formula; space group; functional; result; expt.
rhombohedral ScLu3O6; R-3; DFT (r2SCAN); "calculated density 8.27 g/cm³; decomposition energy (negative if stable) -1 meV per atom; crystal binding energy relative to isolated atoms 7.27 eV per atom"; -
BaAl2Si2; I4/mmm; DFT (PBE); heat of formation -0.30 eV per atom; -
cubic ZnLiSb; F-43m; hybrid DFT (HSE06); computed bandgap energy 1.14 eV; -
monoclinic Fe2KCsO4; P2_1; DFT (r2SCAN); magnetic moment 0.00 μB per atom; -
hexagonal YO3H3; P6_3/m; DFT (r2SCAN); V/N 8.6 Å³/atom; volume = 8.59 Å³/atom (diffraction)
huntite-type YGa3(BO3)4; R32; DFT (r2SCAN); heat of formation -2.60 eV per atom; -
rhombohedral CrSiTe3; R-3; r2SCAN+rVV10; heat of formation -0.33 eV per atom; -
rhombohedral Ni8Co9Th2; R-3m; DFT (r2SCAN); heat of formation -0.12 eV per atom; -
cubic Pd3LaS4; Pm-3n; DFT (r2SCAN); V/N 19.4 Å³/atom; -
trigonal Ba2XeO6; P-3m1; DFT (PBE); computed bandgap energy 1.58 eV; -
CsCrICl2; Cmcm; r2SCAN+rVV10; "calculated density 3.92 g/cm³; decomposition energy (negative if stable) 5 meV per atom; crystal binding energy relative to isolated atoms 3.34 eV per atom"; -
orthorhombic CdBaSb2; Imm2; r2SCAN+rVV10; V/N 32.0 Å³/atom; -
hexagonal Rb3Sb; P63/mmc; DFT (PBE); heat of formation -0.37 eV per atom; -
hexagonal TlY2As; P6_3/mmc; BEEF-vdW; heat of formation -0.86 eV per atom; -
BaIr2P2; I4/mmm; DFT (PBE); V/N 20.2 Å³/atom; volume = 19.58 Å³/atom (diffraction)
LiHf2ReO8; P2/c; r2SCANh; heat of formation -2.70 eV per atom; -
cubic NbTlF3; Pm-3m; DFT (r2SCAN); magnetic moment 0.00 μB per atom; -
trigonal BeLiRbF4; P31c; DFT (r2SCAN); heat of formation -3.33 eV per atom; -
tetragonal Cu2PbBaO4; I4mm; hybrid DFT (HSE06); computed bandgap energy 1.43 eV; -
Si2O3Br2; C2; rev-vdW-DF2; heat of formation -2.08 eV per atom; -
FeBrCl; I-4; r2SCAN+U; "calculated density 3.85 g/cm³; decomposition energy (negative if stable) 5 meV per atom"; -
cubic ScFeCs2O4; F-43m; r2SCAN+U; calculated density 4.21 g/cm³; -
rhombohedral Ba2SbI; R-3m; optB86b-vdW; heat of formation -1.46 eV per atom; -
hexagonal Nb3AlO6; P6_3/mcm; the learned potential PET-MAD, at its own relaxed structure and not DFT's; "MLIP-relaxed volume 10.92 Å³/atom; MLFF formation energy at the MLFF-optimized geometry -2.730 eV per atom; MLIP hull distance at the MLIP-optimized geometry 16 meV per atom"; -